According to r2SCAN, Pa3Tc2CoSn3 (space group P-62m) has a Fermi velocity of 2.39 10⁵ m/s.
According to Boltzmann transport in two models of scattering (r2SCAN's bands fitted to HSE06's, with spin-orbit coupling), orthorhombic Ba$_{2}$Sr$_{4}$Ge$_{3}$N$_{4}$ (space group No. 68) (temperature: 300, bands: hse06, doping: 20) has a dual-sign Seebeck coefficient at 300 K of 185 μV K⁻¹.
According to r2SCAN, the (121) orthorhombic HoScS$_{3}$ surface (space group No. 62) has a surface energy σ of 0.74 J m⁻².
According to r2SCAN, rhombohedral CoBe$_{8}$Ga (space group No. 160) has an average volume per atom of 8.6 Å3/atom.
According to r2SCAN+rVV10, the (1$\bar{1}$0) surface of triclinic (BF$_{3}$)(PF$_{3}$) (space group No. 1) has a surface energy σ of 0.10 J m⁻².
At the r2SCAN level, the (111) tetragonal MgInGa$_{2}$ surface (space group No. 123) shows a vacuum work function of 3.95 eV.
At the PBEsol level, tetragonal Sn$_{4}$As$_{3}$Se (space group No. 139) shows a G of 32 GPa and a Young's modulus of elasticity of 83 GPa.
At the r2SCAN level, beta-lead tellurite shows a bulk modulus of 36 GPa.
At the PBEsol level, tetragonal LiRhCuSb (space group No. 129) shows a bulk modulus of 119 GPa.
At the r2SCAN level, ScZr4B6C2 (space group R-3m) shows an average volume per atom of 11.1 Å3/atom.
At the Boltzmann equation in PET-MAD, on a structure that the potential relaxed and DFT didn't level, orthorhombic LiLaPt$_{2}$O$_{4}$ (space group No. 40) (temperature: 300) shows an average lattice thermal conductivity at 300 K from the Boltzmann transport equation with a machine-learned potential of 8.36 W/(m·K), a largest principal value of the lattice thermal conductivity tensor at 300 K (machine learning interatomic potential, phonon BTE) of 8.87 W/(m·K), a κ$_{L}$ along the lowest-κ direction at 300 K (MLIP, BTE) of 7.69 W/(m·K), a ratio of κ$_{L}$ along the most conductive direction to that along the least conductive at 300 K (Boltzmann transport, ML interatomic potential) of 1.15, a mean lattice contribution to the thermal conductivity at 300 K with all elements monoisotopic (Boltzmann equation, machine-learnt potential) of 8.41 W/(m·K) and a MLIP-predicted mean relative line width of the phonon modes at 300 K from the Peierls-Boltzmann equation of 1.44 %.
According to r2SCAN+U+rVV10, rhombohedral strontium nickelate (space group No. 155) has a ρ$_{calc}$ of 5.65 g/cc and an E$_{compound}$ − E$_{competing}$ phases of 54 meV per atom.
According to r2SCAN, the (02$\bar{2}$1) rhombohedral CoRu$_{3}$Sb$_{9}$Te$_{3}$ surface (space group No. 146) (no spin) (remark: may be polar) has a surface energy σ of 0.84 J m⁻².
According to r2SCAN+U, orthorhombic RbCuO (space group No. 63) has an average volume per atom of 23.4 Å3/atom. Measurements on RbCuO (I4/m) find a volume of 22.12 Å³/atom (diffraction).
According to r2SCAN with the coupling to phonons, rhombohedral germanium triphosphide (space group No. 166) (spin-orbit: if heavy) has a Sommerfeld coefficient γ (r2SCAN, SOC-corrected where applicable) of 2.63 mJ/(mol K²).
According to r2SCAN+rVV10, cubic diamond (carbon) has a G of 550 GPa and a Young's modulus of elasticity of 1175 GPa. When it is measured, the shear modulus is 532.6 GPa (diamond, single crystal, GHz-ultrasonic interferometry) and the Young's modulus is 1141 GPa (diamond).